Computed values

Within r2SCAN, cubic MgCuAgAl [No. 216] is found to have a modulus of rigidity (G) of 42.6 GPa, a Young's modulus of 112 GPa, a Poisson's ratio (μ) of 0.31, a density ρ of 6.01 g/cm3, a bulk modulus of 98.1 GPa and a universal anisotropy of 2.1.
Within r2SCAN, rhombohedral Mg₂GaVO₆ [No. 146] is found to have a n(Ga 4s) per atom summed over filled states of 0.5, a band center ε_4s − E_VBM of occupied Ga states of -5.42 eV, a n(Ga 4p) per atom summed over filled states of 0.8, a band center ε_4p − E_VBM of occupied Ga states of -3.52 eV, a n(V 3d) per atom summed over filled states of 2.8 and a band center ε_3d − E_VBM of occupied V states of -3.51 eV.
Within r2SCAN, orthorhombic NiCu₅Au₆ [No. 71] is found to have an optical absorption per unit volume of a small spherical particle in water between 400 and 700 nm of 25 μm²/μm³ and an optical absorption per unit volume of a small spherical particle in water between 700 and 1350 nm of 3.1 μm²/μm³.
Within r2SCAN, orthorhombic LaNiCu [No. 51] is found to have a ⟨V_Bader⟩(La) of 22.2 Å³, a ⟨V_Bader⟩(Ni) of 18.0 Å³ and a ⟨V_Bader⟩(Cu) of 19.4 Å³.
cubic Mg₆ScS₈ [No. 225] was studied in r2SCAN, where its interband imaginary permittivity ε″ at 0.5 eV equals 13, its interband imaginary permittivity ε″ at 0.75 eV equals 6.0, its interband imaginary permittivity ε″ at 1 eV equals 2.6, its interband imaginary permittivity ε″ at 1.25 eV equals 2.2, its interband imaginary permittivity ε″ at 1.5 eV equals 0.63 and its interband imaginary permittivity ε″ at 2 eV equals 0.25.
Within r2SCAN, tetragonal LaPd₂Ge₂ [No. 129] is found to have an interband imaginary permittivity ε″ at 0.5 eV of 65, an interband imaginary permittivity ε″ at 0.75 eV of 46, an interband imaginary permittivity ε″ at 1 eV of 28, an interband imaginary permittivity ε″ at 1.25 eV of 22, an interband imaginary permittivity ε″ at 1.5 eV of 17 and an interband imaginary permittivity ε″ at 2 eV of 11.
Within HSE06, rhombohedral Bi₃MnSe₆ [No. 146] is found to have a computed energy gap of 0.0 eV.
Within r2SCAN, monoclinic FeHC₅O₄ [No. 12] is found to have a volume per atom of 10 Å3/atom. Measurements on it find a volume of 10.33 Å³/atom (293 K, diffraction).
monoclinic Tl₂CuS₆ [No. 15] was studied in r²SCAN+rVV10, where its average partial charge on thallium by Bader partitioning equals 0.64 e, its average partial charge on copper by Bader partitioning equals 0.59 e and its average partial charge on sulfur by Bader partitioning equals -0.31 e.
tetragonal Ta₅Nb₄Mo [No. 123] was studied in r2SCAN, where its n(Ta 5d) per atom summed over filled states equals 3.9, its E_F-referenced center of mass of the occupied Ta 5d partial DOS equals -1.72 eV, its n(Nb 4d) per atom summed over filled states equals 4.3, its E_F-referenced center of mass of the occupied Nb 4d partial DOS equals -1.71 eV, its n(Mo 4d) per atom summed over filled states equals 5.3 and its E_F-referenced center of mass of the occupied Mo 4d partial DOS equals -1.92 eV.
Hf4ZrCo5 [P4/mmm] was studied in r2SCAN, where its Zr local moment equals -0.19 Bohr magnetons.
Within r2SCAN, monoclinic V₂Mn₄Ga₃C₃ [No. 15] is found to have a n(Ga 4p) per atom summed over filled states of 2.3, an E_F-referenced center of mass of the occupied Ga 4p partial DOS of -3.79 eV, a n(C 2p) per atom summed over filled states of 3.4 and an E_F-referenced center of mass of the occupied C 2p partial DOS of -4.65 eV.
tetragonal CaNi₂Al₂ [No. 129] was studied in r2SCAN, where its ⟨V_Bader⟩(Ca) equals 13.3 Å³, its ⟨V_Bader⟩(Ni) equals 24.7 Å³ and its ⟨V_Bader⟩(Al) equals 10.4 Å³.
Ti2NiRuSb2 [I-42d] was studied in r2SCAN, where its valence-band separation E_v1 − E_v2 equals 0.07 eV.
Within r2SCAN, triclinic CsH₃P₂O₆ [No. 2] is found to have a volume per atom of 14 Å3/atom.
cubic Ba₂CoPaO₆ [No. 225] was studied in r²SCAN+U, where its shortest Co–O bond length equals 1.96 Å, its shortest Pa–O bond length equals 2.16 Å and its shortest Ba–O bond length equals 2.92 Å.
orthorhombic BaMgAl [No. 62] was studied in r2SCAN, where its interband imaginary permittivity ε″ at 0.5 eV equals 36, its interband imaginary permittivity ε″ at 0.75 eV equals 26, its interband imaginary permittivity ε″ at 1 eV equals 18, its interband imaginary permittivity ε″ at 1.25 eV equals 22, its interband imaginary permittivity ε″ at 1.5 eV equals 22 and its interband imaginary permittivity ε″ at 2 eV equals 16.
Within r2SCAN, monoclinic Y₄AsP₂Se [No. 10] (remark: metallic, and in good metals electrons carry most of the heat) is found to have a B/G ratio of 1.44, a v_l of 5.78 km/s, a shear-wave speed c_s of 3.48 km/s, an average sound velocity of 3.84 km/s, a Debye temp. of 399 K and a theoretical minimum κ_L of 0.86 W/(m·K).
Mg5Ag4Ga [P4/mmm] was studied in r2SCAN, where its volume per atom equals 18 Å3/atom.
monoclinic PuS₃ [No. 11] was studied in r²SCAN+rVV10, where its volume per atom equals 23 Å3/atom.
trigonal RbFeMo₂O₈ [No. 147] was studied in r²SCAN+U, where its B/G ratio equals 0.81, its v_l equals 3.25 km/s, its shear-wave speed c_s equals 2.22 km/s, its average sound velocity equals 2.41 km/s, its Debye temp. equals 279 K and its theoretical minimum κ_L equals 0.64 W/(m·K).
Y2ZrIr3 [P-3m1] was studied in r2SCAN, where its spectral width of the indefinite-permittivity range equals 0.00 eV and its mean imaginary dielectric constant ε₂ due to interband transitions at wavelengths of 800 to 2500 nm equals 32.
Within r2SCAN, monoclinic Sr₂YRhO₆ [No. 14] is found to have a formation energy per atom of -2.5 eV per atom.
Within r²SCAN+rVV10, trigonal CuNb₂Te₄ [No. 156] is found to have a reflectance dip wavelength of 440 nm and a reflectance R(λ_dip) of 37 %.
Within r2SCAN, hexagonal Y₂CBi [No. 194] is found to have an interband imaginary permittivity ε″ at 3 eV of 7.1 and an interband imaginary permittivity ε″ at 5 eV of 7.4.
Within r2SCAN, rhombohedral BaRh₃ [No. 166] is found to have a formation energy per atom of -0.1 eV per atom.
Within r2SCAN, rhombohedral PaMo₆S₈ [No. 148] is found to have an electron DOS mass m_de of 3.2 m_0, a 300 K effective density of conduction-band states N_C of 1.4e+20 cm⁻³, a CB1–CB2 separation within the CBM spin channel of 0.00 eV, an exchange splitting between the conduction band minima of the two spin channels of 0.40 eV, a hole mass of 3.0 m_0 and a hole density-of-states effective mass of 3.1 m_0.
NbV2MoTe8 [Pmm2] was studied in r²SCAN+rVV10, where its shortest V–Te bond length equals 2.71 Å, its shortest Mo–Te bond length equals 2.73 Å and its shortest Nb–Te bond length equals 2.78 Å.
Within r2SCAN, monoclinic KNpN₂ [No. 12] is found to have a m_h* along b of 32 m_0 and a hole effective mass at 13° from [101] of 49 m_0.
Within r2SCAN, hexagonal Mg₃Ag [No. 194] is found to have a g(E_F) of 0.29 per eV per atom.
orthorhombic ZrGaSi [No. 63] was studied in r2SCAN, where its (ρλ)_max (worst transport axis) equals 19.8 ×10⁻¹⁶ Ω m².
Within r2SCAN, tetragonal LaSc₄Zn₅ [No. 123] is found to have a ⟨V_Bader⟩(La) of 24.6 Å³, a ⟨V_Bader⟩(Sc) of 12.4 Å³ and a ⟨V_Bader⟩(Zn) of 24.8 Å³.